Calculated properties

Q: What does r2SCAN+rVV10 give for rhombohedral FeF3 in R-3c (remark: without scattering by spins)?
A: The lattice thermal conductivity along a at 300 K by the Boltzmann equation in r2SCAN is 6.48 W/(m K), the lattice thermal conductivity along b at 300 K by the Boltzmann equation in r2SCAN is 6.48 W/(m K), the lattice thermal conductivity along c at 300 K by the Boltzmann equation in r2SCAN is 10.13 W/(m K), the mean lattice thermal conductivity with one isotope of each element at 300 K by the Boltzmann equation in r2SCAN is 7.71 W/(m K) and the lattice thermal conductivity in its best direction at 300 K by the Boltzmann equation in r2SCAN is 10.13 W/(m K).

Q: What does r2SCAN+rVV10 give for AlInO₂ in R-3m, rhombohedral (remark: without scattering by electrons; metallic, and in good metals electrons carry most of the heat; the lattice part leaves out scattering by electrons, so may be too high)?
A: The lattice thermal conductivity along a at 300 K by the Boltzmann equation in r2SCAN is 46.45 W/(m K), the lattice thermal conductivity along b at 300 K by the Boltzmann equation in r2SCAN is 46.45 W/(m K), the lattice thermal conductivity along c at 300 K by the Boltzmann equation in r2SCAN is 26.55 W/(m K), the mean lattice thermal conductivity with one isotope of each element at 300 K by the Boltzmann equation in r2SCAN is 39.89 W/(m K) and the lattice thermal conductivity in its best direction at 300 K by the Boltzmann equation in r2SCAN is 46.45 W/(m K).

Q: What does r2SCAN+rVV10 give for VBa₂Br₆ in P2₁/c, monoclinic (remark: without scattering by spins)?
A: The lattice thermal conductivity along a at 300 K by the Boltzmann equation in r2SCAN is 0.68 W/(m K), the lattice thermal conductivity along b at 300 K by the Boltzmann equation in r2SCAN is 0.78 W/(m K), the lattice thermal conductivity along c at 300 K by the Boltzmann equation in r2SCAN is 0.80 W/(m K), the mean lattice thermal conductivity with one isotope of each element at 300 K by the Boltzmann equation in r2SCAN is 0.80 W/(m K) and the lattice thermal conductivity in its best direction at 300 K by the Boltzmann equation in r2SCAN is 0.96 W/(m K).

Task: estimate the r2SCAN result for VCrScSe₄ in Cm, monoclinic (remark: without scattering by spins).
Answer: lattice thermal conductivity along a at 300 K by the Boltzmann equation in r2SCAN 4.59 W/(m K), lattice thermal conductivity along b at 300 K by the Boltzmann equation in r2SCAN 7.47 W/(m K), lattice thermal conductivity along c at 300 K by the Boltzmann equation in r2SCAN 4.96 W/(m K), mean lattice thermal conductivity with one isotope of each element at 300 K by the Boltzmann equation in r2SCAN 5.95 W/(m K) and lattice thermal conductivity in its best direction at 300 K by the Boltzmann equation in r2SCAN 7.47 W/(m K)

Q: What does r2SCAN give for orthorhombic CaHfO3 in Pnma?
A: The lattice thermal conductivity along a at 300 K by the Boltzmann equation in r2SCAN is 4.48 W/(m K), the lattice thermal conductivity along b at 300 K by the Boltzmann equation in r2SCAN is 5.06 W/(m K), the lattice thermal conductivity along c at 300 K by the Boltzmann equation in r2SCAN is 5.26 W/(m K), the free path beyond which half of the heat is carried at 300 K by the Boltzmann equation in r2SCAN is 30.3 nm, the mean lattice thermal conductivity with one isotope of each element at 300 K by the Boltzmann equation in r2SCAN is 4.96 W/(m K) and the share of the heat-carrying phonons' scattering that is by four-phonon collisions at 300 K by the Boltzmann equation in r2SCAN is 10.0 %.

Q: What does r2SCAN+rVV10 give for SnBeCu₂Te₄ in I-4, tetragonal?
A: The lattice thermal conductivity along a at 300 K by the Boltzmann equation in r2SCAN is 9.79 W/(m K), the lattice thermal conductivity along b at 300 K by the Boltzmann equation in r2SCAN is 9.79 W/(m K), the lattice thermal conductivity along c at 300 K by the Boltzmann equation in r2SCAN is 8.34 W/(m K), the free path beyond which half of the heat is carried at 300 K by the Boltzmann equation in r2SCAN is 130.7 nm, the mean lattice thermal conductivity with one isotope of each element at 300 K by the Boltzmann equation in r2SCAN is 9.56 W/(m K) and the share of the heat-carrying phonons' scattering that is by four-phonon collisions at 300 K by the Boltzmann equation in r2SCAN is 14.1 %.

Q: What does r2SCAN give for ZnSeO3 in Pnma?
A: The lattice thermal conductivity along a at 300 K by the Boltzmann equation in r2SCAN is 2.02 W/(m K), the lattice thermal conductivity along b at 300 K by the Boltzmann equation in r2SCAN is 2.19 W/(m K), the lattice thermal conductivity along c at 300 K by the Boltzmann equation in r2SCAN is 1.76 W/(m K), the free path beyond which half of the heat is carried at 300 K by the Boltzmann equation in r2SCAN is 5.6 nm, the mean lattice thermal conductivity with one isotope of each element at 300 K by the Boltzmann equation in r2SCAN is 2.01 W/(m K) and the share of the heat-carrying phonons' scattering that is by four-phonon collisions at 300 K by the Boltzmann equation in r2SCAN is 13.5 %.

Q: What does r2SCAN give for Sc₂Ba₂O₅ in Pbam, orthorhombic?
A: The lattice thermal conductivity along a at 300 K by the Boltzmann equation in r2SCAN is 4.76 W/(m K), the lattice thermal conductivity along b at 300 K by the Boltzmann equation in r2SCAN is 3.84 W/(m K), the lattice thermal conductivity along c at 300 K by the Boltzmann equation in r2SCAN is 3.95 W/(m K), the free path beyond which half of the heat is carried at 300 K by the Boltzmann equation in r2SCAN is 26.9 nm, the mean lattice thermal conductivity with one isotope of each element at 300 K by the Boltzmann equation in r2SCAN is 4.19 W/(m K) and the share of the heat-carrying phonons' scattering that is by four-phonon collisions at 300 K by the Boltzmann equation in r2SCAN is 5.2 %.

Task: estimate the r2SCAN result for IrBaO₄ in P-1, triclinic (remark: without scattering by spins).
Answer: lattice thermal conductivity along a at 300 K by the Boltzmann equation in r2SCAN 1.21 W/(m K), lattice thermal conductivity along b at 300 K by the Boltzmann equation in r2SCAN 4.03 W/(m K), lattice thermal conductivity along c at 300 K by the Boltzmann equation in r2SCAN 1.26 W/(m K), mean lattice thermal conductivity with one isotope of each element at 300 K by the Boltzmann equation in r2SCAN 2.17 W/(m K) and lattice thermal conductivity in its best direction at 300 K by the Boltzmann equation in r2SCAN 4.07 W/(m K)

Task: estimate the r2SCAN+rVV10 result for InCdAsS in R3m, rhombohedral.
Answer: lattice thermal conductivity along a at 300 K by the Boltzmann equation in r2SCAN 12.71 W/(m K), lattice thermal conductivity along b at 300 K by the Boltzmann equation in r2SCAN 12.71 W/(m K), lattice thermal conductivity along c at 300 K by the Boltzmann equation in r2SCAN 12.68 W/(m K), free path beyond which half of the heat is carried at 300 K by the Boltzmann equation in r2SCAN 174.0 nm, mean lattice thermal conductivity with one isotope of each element at 300 K by the Boltzmann equation in r2SCAN 12.96 W/(m K) and share of the heat-carrying phonons' scattering that is by four-phonon collisions at 300 K by the Boltzmann equation in r2SCAN 30.0 %

Task: estimate the r2SCAN result for clinosafflorite (cobalt diarsenide).
Answer: lattice thermal conductivity along a at 300 K by the Boltzmann equation in r2SCAN 26.98 W/(m K), lattice thermal conductivity along b at 300 K by the Boltzmann equation in r2SCAN 31.00 W/(m K), lattice thermal conductivity along c at 300 K by the Boltzmann equation in r2SCAN 29.42 W/(m K), free path beyond which half of the heat is carried at 300 K by the Boltzmann equation in r2SCAN 67.0 nm, mean lattice thermal conductivity with one isotope of each element at 300 K by the Boltzmann equation in r2SCAN 27.84 W/(m K) and share of the heat-carrying phonons' scattering that is by four-phonon collisions at 300 K by the Boltzmann equation in r2SCAN 5.0 %
When it is measured, the thermal conductivity is 11.7 W/(m K) (polycrystal, 300 K, total thermal conductivity).

Q: What does r2SCAN give for chalcopyrite zinc silicon arsenide in I-42d, tetragonal?
A: The lattice thermal conductivity along a at 300 K by the Boltzmann equation in r2SCAN is 22.56 W/(m K), the lattice thermal conductivity along b at 300 K by the Boltzmann equation in r2SCAN is 22.56 W/(m K), the lattice thermal conductivity along c at 300 K by the Boltzmann equation in r2SCAN is 20.80 W/(m K), the free path beyond which half of the heat is carried at 300 K by the Boltzmann equation in r2SCAN is 254.0 nm, the mean lattice thermal conductivity with one isotope of each element at 300 K by the Boltzmann equation in r2SCAN is 22.85 W/(m K) and the share of the heat-carrying phonons' scattering that is by four-phonon collisions in r2SCAN at 300 K is 9.5 %.
Experimentally, ZnSiAs2 (I-42d) has a thermal conductivity of 14 W/(m K) (300 K) and a thermal conductivity of 14 W/(m K) (298 K).

Q: What does r2SCAN+rVV10 give for TiSnTe4 in Cmc21?
A: The lattice thermal conductivity along a at 300 K by the Boltzmann equation in r2SCAN is 3.77 W/(m K), the lattice thermal conductivity along b at 300 K by the Boltzmann equation in r2SCAN is 0.61 W/(m K), the lattice thermal conductivity along c at 300 K by the Boltzmann equation in r2SCAN is 1.23 W/(m K), the free path beyond which half of the heat is carried at 300 K by the Boltzmann equation in r2SCAN is 24.9 nm, the mean lattice thermal conductivity with one isotope of each element at 300 K by the Boltzmann equation in r2SCAN is 1.89 W/(m K) and the share of the heat-carrying phonons' scattering that is by four-phonon collisions at 300 K by the Boltzmann equation in r2SCAN is 8.7 %.

Task: estimate the r2SCAN+rVV10 result for FeCu₂I₄ in I-42m, tetragonal (remark: without scattering by spins).
Answer: lattice thermal conductivity along a at 300 K by the Boltzmann equation in r2SCAN 2.15 W/(m K), lattice thermal conductivity along b at 300 K by the Boltzmann equation in r2SCAN 2.15 W/(m K), lattice thermal conductivity along c at 300 K by the Boltzmann equation in r2SCAN 2.14 W/(m K), mean lattice thermal conductivity with one isotope of each element at 300 K by the Boltzmann equation in r2SCAN 2.15 W/(m K) and lattice thermal conductivity in its best direction at 300 K by the Boltzmann equation in r2SCAN 2.15 W/(m K)

Task: estimate the r2SCAN+rVV10 result for MgGeAs2 in I-42d.
Answer: lattice thermal conductivity along a at 300 K by the Boltzmann equation in r2SCAN 14.29 W/(m K), lattice thermal conductivity along b at 300 K by the Boltzmann equation in r2SCAN 14.29 W/(m K), lattice thermal conductivity along c at 300 K by the Boltzmann equation in r2SCAN 15.96 W/(m K), free path beyond which half of the heat is carried at 300 K by the Boltzmann equation in r2SCAN 165.1 nm, mean lattice thermal conductivity with one isotope of each element at 300 K by the Boltzmann equation in r2SCAN 15.17 W/(m K) and share of the heat-carrying phonons' scattering that is by four-phonon collisions at 300 K by the Boltzmann equation in r2SCAN 10.0 %

Q: What does r2SCAN+rVV10 give for AgMgInTe3 in Cm?
A: The lattice thermal conductivity along a at 300 K by the Boltzmann equation in r2SCAN is 1.65 W/(m K), the lattice thermal conductivity along b at 300 K by the Boltzmann equation in r2SCAN is 2.00 W/(m K), the lattice thermal conductivity along c at 300 K by the Boltzmann equation in r2SCAN is 1.62 W/(m K), the free path beyond which half of the heat is carried at 300 K by the Boltzmann equation in r2SCAN is 54.5 nm, the mean lattice thermal conductivity with one isotope of each element at 300 K by the Boltzmann equation in r2SCAN is 1.76 W/(m K) and the share of the heat-carrying phonons' scattering that is by four-phonon collisions at 300 K by the Boltzmann equation in r2SCAN is 32.4 %.

Q: What does r2SCAN give for InZn₂AgTe₄ in I-42m, tetragonal?
A: The lattice thermal conductivity along a at 300 K by the Boltzmann equation in r2SCAN is 3.87 W/(m K), the lattice thermal conductivity along b at 300 K by the Boltzmann equation in r2SCAN is 3.87 W/(m K), the lattice thermal conductivity along c at 300 K by the Boltzmann equation in r2SCAN is 3.63 W/(m K), the free path beyond which half of the heat is carried at 300 K by the Boltzmann equation in r2SCAN is 108.9 nm, the mean lattice thermal conductivity with one isotope of each element at 300 K by the Boltzmann equation in r2SCAN is 3.82 W/(m K) and the share of the heat-carrying phonons' scattering that is by four-phonon collisions at 300 K by the Boltzmann equation in r2SCAN is 21.2 %.

Q: What does r2SCAN give for Hf6PtC4 in Cmcm (remark: without scattering by electrons; metallic, and in good metals electrons carry most of the heat; the lattice part leaves out scattering by electrons, so may be too high)?
A: The lattice thermal conductivity along a at 300 K by the Boltzmann equation in r2SCAN is 20.44 W/(m K), the lattice thermal conductivity along b at 300 K by the Boltzmann equation in r2SCAN is 12.73 W/(m K), the lattice thermal conductivity along c at 300 K by the Boltzmann equation in r2SCAN is 8.40 W/(m K), the mean lattice thermal conductivity with one isotope of each element at 300 K by the Boltzmann equation in r2SCAN is 14.58 W/(m K) and the lattice thermal conductivity in its best direction at 300 K by the Boltzmann equation in r2SCAN is 20.44 W/(m K).

Q: What does r2SCAN give for Tl₅LiO₈ in F-43m, cubic (remark: without scattering by electrons)?
A: The lattice thermal conductivity along a at 300 K by the Boltzmann equation in r2SCAN is 3.12 W/(m K), the lattice thermal conductivity along b at 300 K by the Boltzmann equation in r2SCAN is 3.12 W/(m K), the lattice thermal conductivity along c at 300 K by the Boltzmann equation in r2SCAN is 3.12 W/(m K), the mean lattice thermal conductivity with one isotope of each element at 300 K by the Boltzmann equation in r2SCAN is 3.12 W/(m K) and the lattice thermal conductivity in its best direction at 300 K by the Boltzmann equation in r2SCAN is 3.12 W/(m K).

Task: estimate the r2SCAN result for Zr₃GeO₈ in I-42m, tetragonal.
Answer: lattice thermal conductivity along a at 300 K by the Boltzmann equation in r2SCAN 4.76 W/(m K), lattice thermal conductivity along b at 300 K by the Boltzmann equation in r2SCAN 4.76 W/(m K), lattice thermal conductivity along c at 300 K by the Boltzmann equation in r2SCAN 3.77 W/(m K), free path beyond which half of the heat is carried at 300 K by the Boltzmann equation in r2SCAN 9.4 nm, mean lattice thermal conductivity with one isotope of each element at 300 K by the Boltzmann equation in r2SCAN 4.46 W/(m K) and share of the heat-carrying phonons' scattering that is by four-phonon collisions at 300 K by the Boltzmann equation in r2SCAN 10.1 %

Q: What does r2SCAN give for chalcopyrite MgSnAs2 in I-42d?
A: The lattice thermal conductivity along a at 300 K by the Boltzmann equation in r2SCAN is 13.71 W/(m K), the lattice thermal conductivity along b at 300 K by the Boltzmann equation in r2SCAN is 13.71 W/(m K), the lattice thermal conductivity along c at 300 K by the Boltzmann equation in r2SCAN is 14.44 W/(m K), the free path beyond which half of the heat is carried at 300 K by the Boltzmann equation in r2SCAN is 292.4 nm, the mean lattice thermal conductivity with one isotope of each element at 300 K by the Boltzmann equation in r2SCAN is 14.23 W/(m K) and the share of the heat-carrying phonons' scattering that is by four-phonon collisions at 300 K by the Boltzmann equation in r2SCAN is 10.0 %.

Q: What does r2SCAN+rVV10 give for Al₂Ge₄O₁₁ in P-1, triclinic?
A: The lattice thermal conductivity along a at 300 K by the Boltzmann equation in r2SCAN is 7.24 W/(m K), the lattice thermal conductivity along b at 300 K by the Boltzmann equation in r2SCAN is 7.82 W/(m K), the lattice thermal conductivity along c at 300 K by the Boltzmann equation in r2SCAN is 2.54 W/(m K), the free path beyond which half of the heat is carried at 300 K by the Boltzmann equation in r2SCAN is 19.2 nm, the mean lattice thermal conductivity with one isotope of each element at 300 K by the Boltzmann equation in r2SCAN is 6.58 W/(m K) and the share of the heat-carrying phonons' scattering that is by four-phonon collisions at 300 K by the Boltzmann equation in r2SCAN is 17.0 %.

Q: What does r2SCAN give for Cu4GeO4 in P42/n?
A: The lattice thermal conductivity along a at 300 K by the Boltzmann equation in r2SCAN is 2.35 W/(m K), the lattice thermal conductivity along b at 300 K by the Boltzmann equation in r2SCAN is 2.35 W/(m K), the lattice thermal conductivity along c at 300 K by the Boltzmann equation in r2SCAN is 1.73 W/(m K), the free path beyond which half of the heat is carried at 300 K by the Boltzmann equation in r2SCAN is 14.3 nm, the mean lattice thermal conductivity with one isotope of each element at 300 K by the Boltzmann equation in r2SCAN is 2.16 W/(m K) and the share of the heat-carrying phonons' scattering that is by four-phonon collisions at 300 K by the Boltzmann equation in r2SCAN is 25.4 %.

Task: estimate the r2SCAN+rVV10 result for 1T-HfS2 in P-3m1.
Answer: lattice thermal conductivity along a at 300 K by the Boltzmann equation in r2SCAN 18.95 W/(m K), lattice thermal conductivity along b at 300 K by the Boltzmann equation in r2SCAN 18.95 W/(m K), lattice thermal conductivity along c at 300 K by the Boltzmann equation in r2SCAN 2.96 W/(m K), free path beyond which half of the heat is carried at 300 K by the Boltzmann equation in r2SCAN 90.7 nm, mean lattice thermal conductivity with one isotope of each element at 300 K by the Boltzmann equation in r2SCAN 13.71 W/(m K) and share of the heat-carrying phonons' scattering that is by four-phonon collisions at 300 K by the Boltzmann equation in r2SCAN 6.1 %

Task: estimate the r2SCAN result for gamma-indium(III) selenide.
Answer: lattice thermal conductivity along a at 300 K by the Boltzmann equation in r2SCAN 1.28 W/(m K), lattice thermal conductivity along b at 300 K by the Boltzmann equation in r2SCAN 1.28 W/(m K), lattice thermal conductivity along c at 300 K by the Boltzmann equation in r2SCAN 1.27 W/(m K), free path beyond which half of the heat is carried at 300 K by the Boltzmann equation in r2SCAN 76.0 nm, mean lattice thermal conductivity with one isotope of each element at 300 K by the Boltzmann equation in r2SCAN 1.29 W/(m K) and share of the heat-carrying phonons' scattering that is by four-phonon collisions at 300 K by the Boltzmann equation in r2SCAN 9.0 %
Experiment gives In2Se3 (α) a thermal conductivity of 1.05 W/(m K) (300 K). Experiment gives In2Se3 (β, R-3m) a thermal conductivity of 60 W/(m K) (in the basal plane, 35 nm thick layer, micro-Raman with FEA).

Task: estimate the r2SCAN result for Cd₃Ca₂Se₄S in I-4m2, tetragonal.
Answer: lattice thermal conductivity along a at 300 K by the Boltzmann equation in r2SCAN 3.58 W/(m K), lattice thermal conductivity along b at 300 K by the Boltzmann equation in r2SCAN 3.58 W/(m K), lattice thermal conductivity along c at 300 K by the Boltzmann equation in r2SCAN 1.42 W/(m K), free path beyond which half of the heat is carried at 300 K by the Boltzmann equation in r2SCAN 20.1 nm, mean lattice thermal conductivity with one isotope of each element at 300 K by the Boltzmann equation in r2SCAN 2.90 W/(m K) and share of the heat-carrying phonons' scattering that is by four-phonon collisions at 300 K by the Boltzmann equation in r2SCAN 18.2 %

Task: estimate the r2SCAN+rVV10 result for Cd₃SeS₂ in Fdd2, orthorhombic.
Answer: lattice thermal conductivity along a at 300 K by the Boltzmann equation in r2SCAN 4.29 W/(m K), lattice thermal conductivity along b at 300 K by the Boltzmann equation in r2SCAN 4.08 W/(m K), lattice thermal conductivity along c at 300 K by the Boltzmann equation in r2SCAN 4.43 W/(m K), free path beyond which half of the heat is carried at 300 K by the Boltzmann equation in r2SCAN 120.2 nm, mean lattice thermal conductivity with one isotope of each element at 300 K by the Boltzmann equation in r2SCAN 4.32 W/(m K) and share of the heat-carrying phonons' scattering that is by four-phonon collisions at 300 K by the Boltzmann equation in r2SCAN 32.1 %

Q: What does r2SCAN give for BiGaTeO6 in P312?
A: The lattice thermal conductivity along a at 300 K by the Boltzmann equation in r2SCAN is 6.02 W/(m K), the lattice thermal conductivity along b at 300 K by the Boltzmann equation in r2SCAN is 6.02 W/(m K), the lattice thermal conductivity along c at 300 K by the Boltzmann equation in r2SCAN is 4.72 W/(m K), the free path beyond which half of the heat is carried at 300 K by the Boltzmann equation in r2SCAN is 23.0 nm, the mean lattice thermal conductivity with one isotope of each element at 300 K by the Boltzmann equation in r2SCAN is 5.61 W/(m K) and the share of the heat-carrying phonons' scattering that is by four-phonon collisions at 300 K by the Boltzmann equation in r2SCAN is 7.6 %.

Q: What does r2SCAN give for SnZn₂SiSb₄ in I-4, tetragonal?
A: The lattice thermal conductivity along a at 300 K by the Boltzmann equation in r2SCAN is 12.90 W/(m K), the lattice thermal conductivity along b at 300 K by the Boltzmann equation in r2SCAN is 12.90 W/(m K), the lattice thermal conductivity along c at 300 K by the Boltzmann equation in r2SCAN is 11.29 W/(m K), the free path beyond which half of the heat is carried at 300 K by the Boltzmann equation in r2SCAN is 219.1 nm, the mean lattice thermal conductivity with one isotope of each element at 300 K by the Boltzmann equation in r2SCAN is 12.66 W/(m K) and the share of the heat-carrying phonons' scattering that is by four-phonon collisions at 300 K by the Boltzmann equation in r2SCAN is 12.0 %.

Task: estimate the r2SCAN result for Zn₂HgMgS₄ in I-42m, tetragonal.
Answer: lattice thermal conductivity along a at 300 K by the Boltzmann equation in r2SCAN 3.88 W/(m K), lattice thermal conductivity along b at 300 K by the Boltzmann equation in r2SCAN 3.88 W/(m K), lattice thermal conductivity along c at 300 K by the Boltzmann equation in r2SCAN 2.88 W/(m K), free path beyond which half of the heat is carried at 300 K by the Boltzmann equation in r2SCAN 77.9 nm, mean lattice thermal conductivity with one isotope of each element at 300 K by the Boltzmann equation in r2SCAN 3.63 W/(m K) and share of the heat-carrying phonons' scattering that is by four-phonon collisions at 300 K by the Boltzmann equation in r2SCAN 26.5 %

Task: estimate the r2SCAN+rVV10 result for SnIn₂MgAs₄ in I-42m, tetragonal.
Answer: lattice thermal conductivity along a at 300 K by the Boltzmann equation in r2SCAN 12.61 W/(m K), lattice thermal conductivity along b at 300 K by the Boltzmann equation in r2SCAN 12.61 W/(m K), lattice thermal conductivity along c at 300 K by the Boltzmann equation in r2SCAN 12.49 W/(m K), free path beyond which half of the heat is carried at 300 K by the Boltzmann equation in r2SCAN 269.9 nm, mean lattice thermal conductivity with one isotope of each element at 300 K by the Boltzmann equation in r2SCAN 12.67 W/(m K) and share of the heat-carrying phonons' scattering that is by four-phonon collisions at 300 K by the Boltzmann equation in r2SCAN 13.8 %

Q: What does r2SCAN give for Be₂ZnSe₃ in Cc, monoclinic?
A: The lattice thermal conductivity along a at 300 K by the Boltzmann equation in r2SCAN is 20.16 W/(m K), the lattice thermal conductivity along b at 300 K by the Boltzmann equation in r2SCAN is 17.58 W/(m K), the lattice thermal conductivity along c at 300 K by the Boltzmann equation in r2SCAN is 20.32 W/(m K), the free path beyond which half of the heat is carried at 300 K by the Boltzmann equation in r2SCAN is 203.4 nm, the mean lattice thermal conductivity with one isotope of each element at 300 K by the Boltzmann equation in r2SCAN is 20.97 W/(m K) and the share of the heat-carrying phonons' scattering that is by four-phonon collisions at 300 K by the Boltzmann equation in r2SCAN is 5.9 %.